First-principles data

ScNbO4 (scandium niobium oxide) (space group P2_1) by DFT (PBEsol) → lowest optical phonon at the zone centre (negative if imaginary) 115.2 cm⁻¹
Pb2Zr2P3Cl3 (space group P-6m2) by PET-MAD-S 1.6 (machine-learned potential) → formation energy -0.82 eV per atom
Co3NiSi8 (space group Cmmm) by DFT (PBEsol) → density of states within about 0.4 eV of the Fermi level 0.258 states/eV per atom
LiCH3O3 (space group Pna2_1) by r²SCAN+D4 → volume 9.3 Å³ per atom
intermetallic Ag5CuSn2 (space group Pm) by PET-OMat-S (machine-learned potential) (remark: without LO-TO splitting) → highest zone-center phonon frequency 147 cm⁻¹
NbMnCoAl (space group F-43m), -0.5% biaxial strain in the (001) plane by PW91 → lowest optical phonon at the zone centre (negative if imaginary) 213.8 cm⁻¹
Au4PbGeP4 (space group Amm2) by DFT (PBE) → longest distance from P to its first shell of neighbours 2.366 Å
Ir2PtNiSi4 (iridium platinum nickel silicide) (space group Pm), uniaxial strain ε = -1.2% along [100] by RPBE → theoretical band gap 0.00 eV
BaAlGe (barium aluminum germanide) (space group P-6m2), +1.5% biaxial strain parallel to (0001) by DFT (PBE) → theoretical band gap 0.00 eV [lab value: unstrained BaAlGe (P-6m2): band gap = 0 eV (a metal, no gap)]
intermetallic LaInBi (space group I4_1md) by revPBE → formation energy -0.46 eV per atom
BAs (space group P-6m2) by r²SCAN+rVV10 → bulk modulus 63 GPa [lab value: BAs (cubic, F-43m): bulk modulus = 148 GPa]
intermetallic Ba5Cr2Al3Sn (space group P-6m2) by DFT (PBE) → volume 33.7 Å³ per atom
HfVTi2O8 (hafnium vanadium titanium oxide) (space group Pmm2) by MACE-MPA-0+D3(BJ) (machine-learned potential) (remark: without LO-TO splitting) → highest zone-center phonon frequency 703 cm⁻¹
CrNbF6 (chromium niobium fluoride) (space group I4/mmm), +4.5% biaxial strain parallel to (001) by r2SCAN meta-GGA → net magnetic moment 0.38 μB per atom
CaBaZr2O6 (calcium barium zirconium oxide) (space group P4mm) by rigid-ion Morse (force field) (remark: doubtful) → volume 14.4 Å³ per atom
HfSi3O8 (space group C2/m) by DFT (PBEsol) → formation energy -2.90 eV per atom